K2YF5 (Pnma): theory against experiment

Volume
- calculated, r2SCAN: 15.93 Å³/atom
- lab: 16.20 Å³/atom (293 K, diffraction)